Calculated properties

Q: What does DFT-PBEsol give for Na4MgSi2Se6 (C2) (ε_[100] = -1%, uniaxial) (remark: doubtful)?
A: The directionally averaged hole effective mass (harmonic mean) is 1.177 mₑ.

Q: What does rev-vdW-DF2 give for PbH3Cl (Cmc2_1) (at 1 GPa)?
A: The computed direct gap E_g,dir is 3.212 eV.

Task: estimate the MACE-MPA-0 (machine-learned potential) result for elpasolite Cs2KCrF6.
Answer: G_Hill 12.67 GPa, Young's modulus (Voigt–Reuss–Hill average) 32.68 GPa, C11 48.19 GPa, C12 14.66 GPa, C44 10.50 GPa and VRH Poisson's ratio 0.289

Experimentally, unstrained MoB2 (P6/mmm) has a volume of 8.14 Å³/atom (diffraction).
Q: What does r²SCAN-L give for AlB2-type MoB2 (-3% biaxial strain parallel to (11-20))?
A: The average volume per atom is 8.5 Å3/atom.

Task: estimate the DFT-HSE06 result for In2BiSe (R-3m).
Answer: Fermi-surface average of v_F 11.24 10⁵ m/s

Task: estimate the MACE-MPA-0 (machine-learned potential) result for Cs5CoSeO2 (P4/mmm).
Answer: average volume per atom 37.9 Å3/atom

Q: What does DFT-r2SCAN give for La2Ru2GaSi (P4mm) (on the lattice of La2Ru2SnSi)?
A: The average nearest-neighbor distance is 2.675 Å and the mean Ga-site bond distance (CN = 4) is 2.569 Å.

Task: estimate the DFT-HSE06 result for wurtz-kesterite Ag2ZnSiS4.
Answer: conduction-band effective mass 0.23 mₑ

Task: estimate the PET-MAD-S 1.6 (machine-learned potential) result for ordered Sn0.4375Ge0.4375Si0.125 (P3m1) (-2% biaxial strain parallel to (10-10)).
Answer: average volume per atom 27.2 Å3/atom

Task: estimate the PBEsol+D3 result for ordered Mg0.2Cd0.8Se0.4Te0.6 (R3m) (remark: doubtful: it includes the strain energy of another functional's geometry).
Answer: formation energy per atom -0.39 eV/atom

Task: estimate the DFT-PBEsol result for LaPtGe (P6_3/mmc).
Answer: average volume per atom 22.2 Å3/atom

Q: What does DFT-PBEsol give for Cd2Hg3S2Te3 (Imm2) (at 6 GPa)?
A: The average volume per atom is 22.6 Å3/atom.

Task: estimate the DFT-PBEsol result for Ir2Te (P6_3/mmc).
Answer: B_0 207 GPa

Q: What does MS-PBEl give for MnP-type ZrTe (Pnma) (at 3 GPa)?
A: The density of states within about 0.2 eV of the Fermi energy is 0.388 states/eV per atom.

Task: estimate the LDA+U result for MnIn2S2Se2 (C2) (spins up-up-down).
Answer: largest on-site spin moment 4.212 Bohr magnetons and relative total energy (ferromagnetic start = 0) -3.664 meV per Mn atom

Task: estimate the DFT (LDA) result for La2CuAu3Sb4 (P-4m2).
Answer: computed VBM–CBM gap 0.00 eV

Experimentally, Pd2As (Cmc21) has a = 3.245, b = 16.844, c = 6.576 Å (diffraction, on the paper's own axes). Experimentally, unstrained Pd2As (palladoarsenide, P2/m) has a density of 10.42 g/cm³ (calculated from X-ray cell).
Q: What does DFT-r2SCAN give for Pd2As (Cmc2_1) (-1.2% biaxial strain parallel to (001))?
A: The lattice constant a is 3.363 Å, the b is 16.67 Å, the lattice parameter c is 6.649 Å, the density is 10.26 g/cm^3, the average nearest-neighbor distance is 2.526 Å and the shortest As–neighbor distance in the first coordination shell is 2.494 Å.

Q: What does MACE-MPA-0 (machine-learned potential) give for TaCo (Cmcm)?
A: The formation energy per atom is -0.23 eV/atom.

Q: What does DFT-HSE06 give for half-Heusler TiPtGe (F-43m) (+3.6% shear strain between [001] and [110])?
A: The computed direct gap E_g,dir is 2.472 eV, the directionally averaged hole effective mass (harmonic mean) is 0.590 mₑ, the energy difference ΔE with respect to the unstrained lattice is 6.647 meV atom⁻¹ and the shear stress τ is 3.398 GPa.

Experiment gives unstrained Fe2P2O7 (P21/c) a volume of 11.11 Å³/atom (298 K, diffraction).
Q: What does DFT-PBEsol give for Fe2P2O7 (C2/m) (ε_[010] = +0.5%, uniaxial)?
A: The average volume per atom is 10.9 Å3/atom.

In the lab, unstrained Ba2BiSbO6 (R-3) shows a volume of 15.66 Å³/atom (diffraction).
Task: estimate the DFT-HSE06 result for rhombohedral double perovskite Ba2BiSbO6 (-1% biaxial strain parallel to (0001)).
Answer: average volume per atom 15.5 Å3/atom

Q: What does DFT-r2SCAN give for ordered Pb2Cu2Te0.5S0.5Se2 (P-1) (-2.4% biaxial strain parallel to (100))?
A: The maximum first-shell bond length around tellurium is 2.671 Å and the strain along the (100) plane normal is 3.359 %.

Q: What does DFT-r2SCAN give for LaInS2 (R-3m)?
A: The C13 is 28.35 GPa, the C33 is 61.32 GPa, the C44 is 18.43 GPa, the VRH Poisson's ratio is 0.294, the v_L (polycrystal) is 3.875 km s⁻¹ and the speed of sound (shear waves, polycrystal) is 2.092 km s⁻¹.

Task: estimate the MACE-MPA-0 (machine-learned potential) result for In3Al2P3Sb2 (Imm2) (+0.5% uniaxial strain along [100]).
Answer: average volume per atom 27.5 Å3/atom

Q: What does PET-MAD-S 1.6+D3(BJ) (machine-learned potential) give for ordered Ba0.5Sr0.5Se0.75Te0.25 (I4/mmm) (at 4 GPa)?
A: The average volume per atom is 32.2 Å3/atom.

Q: What does DFT-PBEsol give for Rb2CdPb (Cmcm)?
A: The formation energy per atom is -0.15 eV/atom.

Task: estimate the SevenNet-0 (machine-learned potential) result for HgBe4S5 (I-4).
Answer: C44 46.52 GPa, VRH Poisson's ratio 0.279, v_L (polycrystal) 5.549 km s⁻¹, speed of sound (shear waves, polycrystal) 3.073 km s⁻¹ and Debye temperature derived from elastic moduli 401.5 K

Q: What does rev-vdW-DF2 give for HgTcF6 (C2/m) (under +3.38% shear between [001] and [010])?
A: The energy difference ΔE with respect to the unstrained lattice is -0.578 meV atom⁻¹ and the shear stress τ is -0.053 GPa.

Task: estimate the DFT-PBEsol result for ordered Mg0.5Zn0.5Se (P3m1).
Answer: conduction-band effective mass 0.13 mₑ

Task: estimate the PET-OMat-S (machine-learned potential) result for La4PdPtAl2 (Pmm2) (remark: without LO-TO splitting).
Answer: highest phonon wavenumber at q = 0 (without LO–TO splitting) 265 cm⁻¹

Q: What does DFT-PBEsol give for Ag2O3 (Fdd2) (+2% biaxial strain parallel to (100))?
A: The directionally averaged hole effective mass (harmonic mean) is 2.946 mₑ, the energy difference ΔE with respect to the unstrained lattice is 4.446 meV atom⁻¹ and the average in-plane stress (tensile positive) is 3.122 GPa.

When unstrained MoP (P-6m2) is measured, the volume is 14.35 Å³/atom (diffraction).
Task: estimate the PET-OMat-S (machine-learned potential) result for MoP (P6_3/mmc) (+1% biaxial strain parallel to (0001)).
Answer: average volume per atom 14.7 Å3/atom